First-principles data

At the HSE06+D3(BJ) level, fluorosulfuryl azide (Cc) (remark: without LO-TO splitting) shows a highest Γ-point phonon frequency of 2354 1/cm.
According to PET-MAD-S 1.6 (machine-learned potential), SnCd6S3Te4 (Imm2) (remark: without LO-TO splitting) has a highest Γ-point phonon frequency of 274 1/cm.
At the PBEsol level, cadmium cyanamide (R-3m) (uniaxially strained by +0.75% along [1-100]) (remark: without LO-TO splitting) shows a highest Γ-point phonon frequency of 2040 1/cm.
At the SevenNet-l3i5+D3(BJ) (machine-learned potential) level, ordered Zn0.5Hg0.5S (P3m1) (remark: without LO-TO splitting) shows a highest Γ-point phonon frequency of 330 1/cm.
At the PBEsol level, ordered Al0.5In0.5Sc (Cmcm) (remark: without LO-TO splitting) shows a highest Γ-point phonon frequency of 298 1/cm.
At the PBEsol level, PdGa (Pnma) (lattice parameters set to PdSn values) (remark: without LO-TO splitting) shows a highest Γ-point phonon frequency of 142 1/cm.
At the PET-OMat-S (machine-learned potential) level, TiZrGe (P4/nmm) (remark: without LO-TO splitting) shows a highest Γ-point phonon frequency of 269 1/cm.
At the SOGGA level, Sc2TeSe3 (P1) (-4.5% biaxial strain in the (010) plane) (remark: without LO-TO splitting) shows a highest Γ-point phonon frequency of 292 1/cm.
At the r²SCAN+rVV10 level, Pb3Zn2Se5 (R3m) (remark: without LO-TO splitting) shows a highest Γ-point phonon frequency of 241 1/cm.
At the PBEsol level, ordered SrAuGe0.5Si0.5 (P4mm) (remark: without LO-TO splitting) shows a highest Γ-point phonon frequency of 229 1/cm.
At the PET-OMat-S (machine-learned potential) level, LaNiGe (I41md) (remark: without LO-TO splitting) shows a highest Γ-point phonon frequency of 230 1/cm.
According to PBEsol, tungsten digermanide (I4/mmm) (uniaxially strained by -1% along [110]) (remark: without LO-TO splitting) has a highest Γ-point phonon frequency of 269 1/cm.
According to PET-MAD-S 1.6 (machine-learned potential), LaSc5N6 (P-3m1) (remark: without LO-TO splitting) has a highest Γ-point phonon frequency of 627 1/cm.
At the r2SCAN level, Fe6ZnGe (P4/mmm) (under biaxial strain of +0.8% in the (001) plane) (remark: without LO-TO splitting) shows a highest Γ-point phonon frequency of 308 1/cm.
At the SevenNet-0 (machine-learned potential) level, CrSi2 (P6422) (remark: without LO-TO splitting) shows a highest Γ-point phonon frequency of 357 1/cm. When it is measured, the highest zone-centre phonon is 456 cm⁻¹ (single crystal, 295 K, circularly polarised Raman).
At the r²SCAN+rVV10 level, Ga2Se2Te (R-3m) (remark: without LO-TO splitting) shows a highest Γ-point phonon frequency of 236 1/cm.
At the r2SCAN level, AuGaSe2 (P42/m) (under biaxial strain of +2% in the (110) plane, other dimensions fixed) (remark: without LO-TO splitting) shows a highest Γ-point phonon frequency of 279 1/cm.
According to SevenNet-0 (machine-learned potential), Ba3CoN2O (P4/mmm) (remark: without LO-TO splitting) has a highest Γ-point phonon frequency of 792 1/cm.
At the PET-OMat-S (machine-learned potential) level, Ti2Ta2C3 (C2/m) (lattice parameters set to Cr2Ta2C3 values) (remark: without LO-TO splitting) shows a highest Γ-point phonon frequency of 872 1/cm.
At the HSE06 level, HgTe (P3221) (+2% biaxial strain in the (11-20) plane) (remark: without LO-TO splitting) shows a highest Γ-point phonon frequency of 185 1/cm. Measurements on HgTe (zinc blende, F-43m) find a highest zone-centre phonon of 116 cm⁻¹ (film, 1.5 K, resonant Raman scattering).
At the r2SCAN level, ordered AlP0.6As0.4 (Cm) (remark: without LO-TO splitting) shows a highest Γ-point phonon frequency of 436 1/cm.
According to PET-OMat-S (machine-learned potential), CuIr3 (Cmmm) (-1.2% uniaxial strain along [100]) (remark: without LO-TO splitting) has a highest Γ-point phonon frequency of 215 1/cm.
At the PBEsol level, InGaN2 (P3m1) (remark: without LO-TO splitting) shows a highest Γ-point phonon frequency of 647 1/cm.
According to PBEsol, Mg4Sc4ZnCu (Cmmm) (remark: without LO-TO splitting) has a highest Γ-point phonon frequency of 250 1/cm.
At the PBEsol level, MnPd5 (P-62m) ([1-100]–[11-20] shear strain: +2.25%) (remark: not the ground state; doubtful: the differences between the cells may be largely numerical noise or rounding; without LO-TO splitting) shows a highest Γ-point phonon frequency of 226 1/cm.
According to PBEsol, AcCuTeO6 (P312) ([11-20]–[0001] shear strain: +1.2%) (remark: without LO-TO splitting) has a highest Γ-point phonon frequency of 681 1/cm.
According to PET-OMat-S (machine-learned potential), V2Fe (C2/c) (lattice parameters set to Mn2Fe values) (remark: without LO-TO splitting) has a highest Γ-point phonon frequency of 392 1/cm.
At the r2SCAN level, MnAl2S2Se2 (P1) (remark: without LO-TO splitting) shows a highest Γ-point phonon frequency of 427 1/cm.
At the PBEsol level, BeHg2Zn2Se5 (I-4m2) (+2.4% strain along the [100] axis, no transverse cell relaxation) (remark: without LO-TO splitting) shows a highest Γ-point phonon frequency of 457 1/cm.
According to r2SCAN, ScPtSn (F-43m) (remark: without LO-TO splitting) has a highest Γ-point phonon frequency of 219 1/cm.
At the SevenNet-0 (machine-learned potential) level, Y3Bi5O4 (C2) (lattice parameters set to Y3Sc5O4 values) (remark: without LO-TO splitting) shows a highest Γ-point phonon frequency of 486 1/cm.
At the HISS level, CaS2 (Cmcm) (remark: without LO-TO splitting) shows a highest Γ-point phonon frequency of 517 1/cm.